## TiAl2 (Cmmm)
PET-MAD-S 1.6 (machine-learned potential) results
formation energy per atom: -0.5 eV per atom

## rock-salt ytterbium monosulfide (Fm-3m)
HSE06 results
remark: 4f levels left out
calculated E_g: 3.0 eV
observed: optical gap 0.98 eV (optical spectroscopy)

## MnFeNi2 (Pmmm), (110) surface, 4.0 Å film
PBEsol results
remark: not the ground state
E_surf: 2.4 J/m^2

## tetragonal hafnium titanium carbide (Hf3TiC4) (P4/mmm), (110) surface, 6.8 Å film
PBEsol results
calculated E_g: 0.0 eV

## rhombohedral ScSbSeTe2 (R3m), two-dimensional crystal, 2 layers
LDA results
remark: doubtful
CBM depth below vacuum: 4.1 eV

## hexagonal intermetallic Na2LiSn (P63/mmc), (10-10) surface, 4.3 Å film
LDA results
E_surf: 0.6 J/m^2

## orthorhombic dimolybdenum carbide, W_Mo, 12.5% W
LDA results
DOS near E_F (about ±0.4 eV): 0.542 states/eV per atom

## hexagonal Ta2AsP (P-6m2)
PBEsol results
DOS near E_F (about ±0.2 eV): 0.158 states/eV per atom
mean Fermi velocity ⟨v_F⟩: 3.227 10⁵ m/s
polycrystalline shear modulus in the Voigt-Reuss-Hill approximation: 125.7 GPa
Young's modulus E in the Hill approximation: 312.1 GPa
elastic stiffness constant C11: 288.3 GPa
elastic stiffness constant C12: 114.7 GPa

## monoclinic Si6CN7 (Pm), middle pair
PBEsol results
unit-cell edge length a: 7.697 Å
lattice parameter b: 5.832 Å
unit-cell edge length c: 7.726 Å
shortest C–C distance: 4.020 Å

## GeSiN2O (Cm)
PBE results
remark: doubtful
direction-averaged hole mass m_h (harmonic mean): 2.774 mₑ

## Fe3Ge (Pm-3m)
PBEsol results
DOS near E_F (about ±0.4 eV): 0.875 states/eV per atom
electron spin polarization in an energy window around E_F: -48.15 %
maximum atom-resolved spin moment: 2.107 Bohr magnetons
observed: ordered moment 2.2 μB (for Fe, by magnetisation measurements)

## tetragonal bismuth oxyselenide (Bi2O2Se) (I4/mmm), (101) surface, 3.7 Å film
PBEsol results
IP: 4.9 eV
observed: Bi2O2Se (I4/mmm): ionisation energy 5.1 eV (n-type, valence band level)

## monoclinic hafnium titanium vanadium oxide (HfTiV2O8) (Pm)
LAK results
remark: doubtful: it includes the strain energy of another functional's geometry
formation energy per atom: -3.1 eV per atom

## trigonal LiCAF (LiCaAlF6) (P312), (11-20) surface, 10.0 Å film
PBE0@PBE results
CBM depth below vacuum: 1.5 eV

## monoclinic tungsten molybdenum nitride (WMoN) (P2/m), (110) surface, 4.9 Å film
PBEsol results
remark: doubtful: it includes the strain energy of another functional's geometry
E_surf: 2.1 J/m^2

## trigonal WMoSSe3 (P3m1), S_W (q = 0), 24-atom cell
HSE03 results
remark: doubtful: the step to a band edge, which was taken from another method's bands, may not hold here
calculated highest occupied to lowest unoccupied eigenvalue gap: 0.000 eV